Calculated properties

| Compound | Symmetry | Functional | Remark | Result | measured |
|---|---|---|---|---|---|
| orthorhombic BaBr2 | Pnma | r2SCAN | - | computed least direct gap 4.80 eV | - |
| Ga2SbP | I-42d | HSE06 | - | computed least direct gap 1.71 eV; computed band gap with spin-orbit coupling 1.51 eV | - |
| Sc4V2O9 | P-3c1 | HSE06 | - | computed least direct gap 2.62 eV | - |
| AgCdAlTe3 | Cm | HSE06 | - | computed least direct gap 1.30 eV; computed band gap with spin-orbit coupling 1.17 eV | - |
| Sc3O4Br | Cmcm | HSE06 | - | computed least direct gap 5.74 eV; computed band gap with spin-orbit coupling 5.54 eV | - |
| Ba2YInSe5 | Cmc21 | r2SCANh | - | computed least direct gap 2.20 eV; computed band gap with spin-orbit coupling 2.09 eV; density 5.31 g/cm³; energy above competing phases -3 meV/atom | band gap = 2.31 eV (powder, diffuse reflectance) |
| Sc2HfO5 | Cmcm | HSE06 | - | computed least direct gap 6.69 eV | - |
| Mg2SnGeP4 | I-4 | HSE06 | - | computed least direct gap 2.25 eV | - |
| CuGa2AsTe2 | I-4m2 | HSE06 | - | computed least direct gap 0.86 eV; density 5.68 g/cm³; energy above competing phases 18 meV/atom | - |
| BaTh(PO4)2 | C2/c | HSE06 | - | computed least direct gap 7.50 eV | - |
| Rb3SmP2S8 | P21 | HSE06 | 4f levels left out | computed least direct gap 3.15 eV; computed band gap with spin-orbit coupling 3.14 eV | - |
| LuSF | R-3m | HSE06 | - | computed least direct gap 4.31 eV; computed band gap with spin-orbit coupling 3.31 eV | - |
| Ti3SnO8 | P2 | HSE06 | - | computed least direct gap 4.20 eV | - |
| Cu2ZnGeTe2S2 | C2 | HSE06 | - | computed least direct gap 1.06 eV; computed band gap with spin-orbit coupling 0.96 eV | - |
| YSc2N3 | P-3m1 | HSE06 | - | computed least direct gap 1.77 eV; computed band gap with spin-orbit coupling 0.90 eV | - |
| GeCl | R-3m | HSE06 | - | computed least direct gap 1.00 eV; computed band gap with spin-orbit coupling 0.91 eV | - |
| MgAl2Se4 | R-3m | HSE06 | - | computed least direct gap 2.00 eV; computed band gap with spin-orbit coupling 1.86 eV | - |
| K2TeS3 | P-3 | HSE06 | - | computed least direct gap 3.62 eV | - |
| pyrochlore Gd2Sn2O7 | - | HSE06 | - | computed least direct gap 4.59 eV; density 7.70 g/cm³; energy above competing phases -85 meV/atom | band gap = 4.9 eV (experimental value quoted from Pei et al.) |
| Bi12SnO20 | I23 | HSE06 | - | computed least direct gap 4.04 eV; density 9.00 g/cm³; energy above competing phases 23 meV/atom | - |
| Ba4CaZnSi8B4O28 | Cm | PBE0 | - | computed least direct gap 7.21 eV; density 3.77 g/cm³; energy above competing phases 8 meV/atom | - |
| In2SnO5 | Cmcm | HSE06 | - | computed least direct gap 3.03 eV; computed band gap with spin-orbit coupling 2.92 eV | - |
| SrB4Se7 | Pmn21 | HSE06 | - | computed least direct gap 3.17 eV; computed band gap with spin-orbit coupling 3.05 eV | - |
| Na4Ge2Te5 | P-1 | HSE06 | - | computed least direct gap 1.77 eV | - |